DFT results

According to HSE06, ordered In₀.₄Al₀.₆As₀.₂Sb₀.₈ [R3m] has a calculated smallest direct gap of 0.570 eV.

According to PBEsol+D3, chalcopyrite CuGaS2 [I-42d] (-2% uniaxial strain along [110]) has a mean electron mass of 0.13 m_e. In experiments on unstrained CuGaS2 (I-42d), the electron mass is 0.13 m_e (phase-shift-difference).

According to PBEsol, Al₂MnPt₄V [P4mm] has a lattice constant a of 3.946 Å, a lattice constant c of 7.310 Å, a density of 13.71 g/cm³, a mean distance to the nearest neighbour of 2.682 Å, a shortest distance from Mn to its first shell of neighbours of 2.680 Å and a longest distance from Mn to its first shell of neighbours of 2.790 Å.

At the WC level, NPdV₃ [Pm3̄m] shows a density of states within about 0.2 eV of the Fermi level of 0.960 states/eV per atom.

At the PET-OMat-S (machine-learned potential) level, CoRh₃ [P6₃/mmc] shows a lowest optical phonon at the zone centre (negative if imaginary) of 86.13 cm⁻¹.

At the HSE06 level, Br₅Rb₂STa [I4mm] (cell parameters taken from Cs₂TaSBr₅) (remark: doubtful) shows a mean electron mass of 1.54 m_e.

At the Stillinger-Weber (force field) level, Cd₆S₄SeTe [Cm] shows a lowest optical phonon at the zone centre (negative if imaginary) of 62.57 cm⁻¹.

According to PBEsol, F₆PtZn [P3̄1c] has a volume of 12 Å³/atom. When F6PtZn (R-3) is measured, the volume is 12.37 Å³/atom (diffraction).

At the rSCAN level, AlB2-type niobium diboride (biaxially strained by +1.2% in the (101̄0) plane) shows a density of states within about 0.2 eV of the Fermi level of 0.353 states/eV per atom and a mean Fermi velocity of 8.173 10⁵ m/s.

At the HISS level, N₃W₂Zr₂ [C2/m] ([100] axis strained uniaxially by +0.8%) shows a density of states within about 0.2 eV of the Fermi level of 0.172 states/eV per atom, an energy relative to the unstrained cell of 0.883 meV/atom and a uniaxial stress, positive in tension of 2.854 GPa.

According to r2SCAN, stannite-type Cu₂GeTe₄Zn (+1.12% [001]/[100] shear strain) has a mean distance to the nearest neighbour of 2.577 Å, a shortest distance from Cu to its first shell of neighbours of 2.551 Å and a longest distance from Cu to its first shell of neighbours of 2.557 Å.

According to CAM-B3LYP, stannite Ag₂Se₄SiZn has a calculated smallest direct gap of 4.016 eV.